Simulation summary

Formula; Space group; lab value; Method; Remark; Result
orthorhombic CdMnTe2; Pmmm, No. 47; CdMnTe2 (alloy, F-43m): band gap = 2.2 eV (293 K, optical absorption edge); PBE; -; theoretical bandgap energy 0.00 eV
tetragonal NbNi9Al2; P4/mmm, No. 123; -; rSCAN; doubtful: it includes the strain energy of another functional's geometry; heat of formation -0.40 eV/atom